Calculated properties

| crystal | space group | case | functional | remark | result | measured |
|---|---|---|---|---|---|---|
| rhombohedral ScAgS₂ | R3m, No. 160 | - | SevenNet-0 (machine-learned potential) | - | average volume per atom 21.1 Å^3/atom | - |
| tetragonal AgCuZn₂ | P4/mmm, No. 123 | (110) face, film thickness 6.4 Å | WC | doubtful | D(E) averaged from about 0.2 eV below to about 0.2 eV above EF 0.299 states/eV per atom | - |
| cubic ordered PbSe₀.₂₅S₀.₇₅ | Pm3̄m, No. 221 | - | PBE | - | average volume per atom 27.9 Å^3/atom | - |
| gamma-InSe | R3m | S substituting for Se (site 1 of 2), 1 in 14 | PBE+D3(BJ) | - | lattice constant a 4.026 Å; unit cell dimension c 24.87 Å; mean dopant-site bond length (CN = 3) 2.550 Å; relative change in volume per atom -0.731 % | - |
| monoclinic AgP₂BiSe₆ | P2₁, No. 4 | - | r²SCAN+rVV10 | - | orientationally averaged effective hole mass (harmonic average) 2.524 m₀ | - |
| NbSiC2 | P63mc | - | PBEsol | - | lattice constant a 3.201 Å; unit cell dimension c 10.96 Å; D_calc 4.951 g/cm^3; mean nearest-neighbour (NN) spacing 1.952 Å; minimum interatomic distance 1.914 Å | - |
| cubic magnesium silicide | - | - | WC | - | vL (polycrystal) 7.894 km s⁻¹; shear sound speed (polycrystalline) 4.946 km s⁻¹; Debye temperature from elastic constants 584.0 K | Debye temperature = 578 K (from elastic constants, from measured elastic constants) |
| orthorhombic Si₂CGe | Pmn2₁, No. 31 | (100) face, film thickness 8.6 Å | PBE | - | electron affinity 4.35 eV | - |
| tetragonal InPS₄ | I4̄, No. 82 | Cd(In) center, site fraction 1/5 | PBEsol | - | calculated maximum gap around the Fermi energy 2.233 eV; calculated ε(lowest unoccupied) − ε(highest occupied) 0.000 eV | undoped InPS4 (I-4): band gap = 3.44 eV |
| orthorhombic PtPdSi₂ | Pmn2₁, No. 31 | Ge(Si) center (site 1 of 2), site fraction 1/16 | optB88-vdW | doubtful: it includes the strain energy of another functional's geometry | substitution energy E_sub 0.28 eV | - |
| α-tantalum | - | - | PBEsol | - | lattice constant a 3.283 Å; D_calc 16.98 g/cm^3; mean nearest-neighbour (NN) spacing 2.843 Å; average distance from Ta to its 8 nearest neighbors 2.843 Å | a = 3.303 Å (293 K, X-ray diffraction), density = 16.67 g/cm³ (polycrystal, machined from rod) |
| delafossite PdCoO₂ | - | V(O)× center, 28-site supercell | PBE | - | average outward displacement of the defect's nearest neighbors -0.097 Å; maximum host-atom displacement 0.201 Å | - |
| tetragonal ordered Mg₀.₇₅Zn₀.₂₅O | P4/mmm, No. 123 | (110) face, film thickness 6.3 Å | PBEsol | - | ionisation energy 4.80 eV | - |
| β-GaAlO3 | C2/m | (100) surface, 6.0 Å film | r²SCAN | - | ionisation energy 7.49 eV | - |
| trigonal K₂PtC₂ | P3̄m1, No. 164 | V(Pt)× center, 30-site supercell | PBE0@PBE | - | calculated maximum gap around the Fermi energy 2.699 eV; calculated ε(lowest unoccupied) − ε(highest occupied) 2.699 eV | - |
| hexagonal KCaCO₃F | P6̄m2, No. 187 | (112̄0) face, film thickness 12.7 Å | PBEsol | - | surface energy 0.46 J m-2 | - |
| cubic Ca₃MgF₈ | Pm3̄m, No. 221 | - | LDA | doubtful: the cell and its end members may not have kept one structure | formation energy referenced to the Fm3̄m phases of CaF₂ and MgF₂ 26.80 meV per atom | - |
| monoclinic magnesium metavanadate (MgV₂O₆) | C2/m, No. 12 | (010) face, film thickness 5.2 Å | r²SCAN | - | surface energy 0.47 J m-2 | - |
| trigonal ordered Ge₀.₇₅Si₀.₂₅ | P3m1, No. 156 | (112̄0) face, H-terminated 4.0 Å slab | optB88-vdW | doubtful: it includes the strain energy of another functional's geometry | excess energy per unit surface area vs. the bulk and free H₂ molecules 0.374 J m-2 | - |
| hexagonal ordered Sn₀.₅Ge₀.₅ | P6₃/mmc, No. 194 | (112̄0) face, film thickness 4.1 Å | PBE | - | vacuum work function 4.56 eV | - |
| FeSnAs | Pmn21 | - | revPBE | - | average volume per atom 18.9 Å^3/atom | - |
| beta-Ga2O3 | C2/m | (100) surface, 6.1 Å film | PBE | - | electron affinity 5.03 eV | electron affinity = 4 eV (single crystal, (100) face, photoemission spectroscopy) |
| orthorhombic platinum silicide | Pnma, No. 62 | (100) face, film thickness 8.4 Å | PBEsol | - | mean nearest-neighbour (NN) spacing 2.390 Å; slab thickness between the outermost nuclei 7.331 Å; minimum interatomic distance 2.352 Å | - |
| triclinic ordered PbSe₀.₅Te₀.₅ | P1̄, No. 2 | (001) face, film thickness 21.8 Å | LDA | doubtful: it includes the strain energy of another functional's geometry | surface energy 0.54 J m-2 | - |
| trigonal PdAuSn₂ | P3̄m1, No. 164 | (112̄0) face, film thickness 6.2 Å | PBEsol | - | mean nearest-neighbour (NN) spacing 2.685 Å; slab thickness between the outermost nuclei 4.044 Å; minimum interatomic distance 2.639 Å | - |
| orthorhombic manganese phosphide (MnP) | Pnma, No. 62 | (100) face, film thickness 5.1 Å | PBEsol | - | surface energy 2.84 J m-2 | - |
| Ga4As3Sb | Cm | - | PBEsol | - | average volume per atom 24.4 Å^3/atom | - |
| orthorhombic ordered Ge₀.₅Si₀.₅O₂ | Cmmm, No. 65 | (100) face, film thickness 12.1 Å | HSE06 | - | electron affinity 4.62 eV | - |
| orthorhombic ZnGeN2 | Pna21 | (100) surface, 5.5 Å film | HSE06@PBE | - | ionisation energy 6.59 eV | - |
| tetragonal PdPb₂ | I4/mcm, No. 140 | Sn(Pb) center, site fraction 1/16 | PBE | - | substitution energy E_sub -0.21 eV | - |
| monoclinic ordered Ge₀.₇₅Si₀.₂₅O₂ | C2/m, No. 12 | - | r²SCAN | - | lattice constant a 8.696 Å; b lattice parameter 5.657 Å; unit cell dimension c 4.362 Å | - |
| trigonal RhCo₂ | P3̄m1, No. 164 | - | PET-OMat-S (machine-learned potential) | - | ΔHf 0.07 eV per atom | - |